DFT results

## BaCrF6 (space group R-3m), spins ferromagnetic
r2SCAN results
average volume per atom: 13.8 Å3/atom
experiment: BaCrF6 (R-3m): volume = 13.83 Å³/atom (diffraction)

## Fe4IrNiGe2 (space group No. 115)
MACE-MPA-0 (machine-learned potential) results
remark: doubtful: it relaxed to a cell whose proportions differ from the given one's by over 8%
average volume per atom: 12.6 Å3/atom

## CdMg5Se6 (space group No. 156)
mBEEF results
average volume per atom: 26.7 Å3/atom

## rock-salt SnSe (space group Fm-3m), at 2 GPa
WC results
average volume per atom: 25.5 Å3/atom
experiment: SnSe (Fm-3m) at ambient pressure: volume = 27.27 Å³/atom (diffraction)

## MgZn4Se2Te3 (space group No. 160), -1% uniaxial strain parallel to [11-20]
r2SCAN results
average volume per atom: 27.0 Å3/atom

## CoNi3Se2S2 (space group No. 35)
SevenNet-l3i5 (machine-learned potential) results
average volume per atom: 17.8 Å3/atom

## ZrSPo (space group Pnma)
HSE06+D3(BJ) results
average volume per atom: 26.1 Å3/atom

## Ni2Cu4SnSb7 (space group No. 6)
r2SCAN results
average volume per atom: 20.3 Å3/atom

## germanium carbide (space group No. 187)
r2SCAN results
average volume per atom: 11.1 Å3/atom

## La4PdPtN4 (space group Cmmm)
PET-OMat-S (machine-learned potential) results
average volume per atom: 17.9 Å3/atom

## CuCd2GaS4 (space group I-42m), -0.5% uniaxial strain along [001]
PBEsol results
average volume per atom: 21.4 Å3/atom

## Cd2RhAl3 (space group No. 166), 10 GPa
PBEsol results
average volume per atom: 15.5 Å3/atom

## Co3CuAl3 (space group R3m)
SevenNet-0 (machine-learned potential) results
average volume per atom: 13.0 Å3/atom

## InZrN2 (space group No. 227)
PBEsol results
average volume per atom: 12.3 Å3/atom

## Sc4SnAsTe2 (space group No. 10)
PBEsol results
average volume per atom: 23.4 Å3/atom

## K2NaSnOF5 (space group I4mm)
r2SCAN results
average volume per atom: 15.4 Å3/atom